Calculated properties

formula & space group & system & theory & remark & result & experimental value \\
\hline
shandite Ni3Sn2S2 & - & - & GGA-PBEsol & - & a-axis lattice constant 5.421 angstrom; c-axis lattice parameter 13.04 angstrom; crystallographic density Dx 7.172 g/cm3; nearest-neighbor distance averaged over all atoms 2.315 angstrom; average nearest-neighbor distance around Ni (CN = 2) 2.164 angstrom & a = 5.471, c = 13.209 Å (powder neutron diffraction at room temperature), density = 6.97 g/cm³ (rhombohedral, calculated from X-ray cell) \\
RuNiSi2 & P4/mmm & (110) surface, 4.1 Å film & GGA-PBE & doubtful: it includes the strain energy of another functional's geometry & surface energy per unit area 1.02 J m-2 & - \\
ilmenite-type ZnGeO3 & R-3 & B substituting for Ge, 12.5% B & GGA-PBE & - & a-axis lattice constant 5.010 angstrom; c-axis lattice parameter 14.18 angstrom; avg. dopant–NN distance (6 neighbors) 2.148 angstrom; per-atom volume change ΔV/V0 -0.730 % & - \\
Pd6SiGe2 & P-6, #174 & - & MACE-MPA-0 (machine-learned potential) & - & E_form -0.59 eV atom⁻¹ & - \\
2H-CdI2 & - & two-dimensional structure, 1 layer & MS2 & - & valence band maximum below the vacuum level 6.51 eV & - \\
GaAlSb2 & R3m, #160 & Ti dopant on an Al site (TiAl), 1 in 7 & HSEsol & - & computed energy separation between the highest filled and lowest empty states 0.000 eV; net spin magnetization integrated over the cell 1 Bohr magnetons; maximum atom-resolved spin moment 0.860 Bohr magnetons & - \\
InAlN2 & I-42d & Pb substituting for In, 1 in 8 & r2SCAN+rVV10 & doubtful: it includes the strain energy of another functional's geometry & ΔE_sub 2.48 eV & - \\
TiGaSb & Fdd2, #43 & (100) facet, 4.0 Å film & GGA-PBE & - & computed VBM–CBM gap 0.00 eV & - \\
VSnS2Se2 & C2/m, #12 & - & LDA & doubtful: it includes the strain energy of another functional's geometry & E_form -0.54 eV atom⁻¹ & - \\
CuAl2O4 & I41/amd, #141 & - & GGA-PBEsol & - & maximum atom-resolved spin moment 0.628 Bohr magnetons & - \\
gamma-Ge3N4 & - & - & GLLB-SC & doubtful & directionally averaged hole effective mass (harmonic mean) 0.904 m0 & - \\
GeTe & Ibam, #72 & two-dimensional structure, 1 layer & HSE06@PBE & - & computed VBM–CBM gap 0.49 eV & bulk GeTe (R3m): optical gap = 0.8 eV (crystalline, approximate absorption edge, probably Burstein-shifted above the true gap) \\
Cd2HgSeTe2 & P3m1 & - & GGA-PBEsol & - & cell volume per atom 32.3 Å3/atom & - \\
ZrSn2GeO8 & I-4, #82 & - & GGA-PBE & doubtful: it includes the strain energy of another functional's geometry & formation energy referenced to the I-42m phases of Zr3GeO8 and Sn3GeO8 3.336 meV/atom & - \\
PbSnI6 & R3 & - & LDA & - & directionally averaged hole effective mass (harmonic mean) 0.973 m0 & - \\
FeNiB2 & Amm2 & (010) surface, 8.8 Å film & GGA-PBE & - & net spin moment 0.33 μ_B/atom & - \\
β-Ga2O3 & - & Ge dopant on a Ga site (GeGa) (4-fold site), 25% Ge & GGA-PBE & - & a-axis lattice constant 12.68 angstrom; b-axis lattice constant 3.096 angstrom; c-axis lattice parameter 6.046 angstrom; avg. dopant–NN distance (4 neighbors) 1.918 angstrom; per-atom volume change ΔV/V0 4.249 % & - \\
PdNiGeSi & Pmm2, #25 & (110) facet, 4.6 Å film & GGA-PBE & - & surface energy per unit area 0.76 J m-2 & - \\
Cd2HgTe3 & Pm, #6 & - & PET-OMAD-S (machine-learned potential) & - & cell volume per atom 34.4 Å3/atom & - \\
Na3In2CoO6 & C2/m, #12 & (010) facet, 9.4 Å film & GGA-PBEsol & - & valence band maximum below the vacuum level 3.64 eV & - \\
CdHgSeTe & P3m1 & neutral Hg vacancy, 36-atom cell, from the pure elements & r²SCAN & - & formation enthalpy 2.07 eV & - \\
InGa2As3 & P3m1, #156 & (11-20) facet, 8.2 Å film & GGA-PBEsol & - & valence band maximum below the vacuum level 4.98 eV & - \\
TaNbO5 & Pmc21, #26 & - & rSCAN & doubtful: it includes the strain energy of another functional's geometry & E_form -2.92 eV atom⁻¹ & - \\
SnSiC2 & R3m & - & HSE & - & computed minimum direct energy gap 3.065 eV & - \\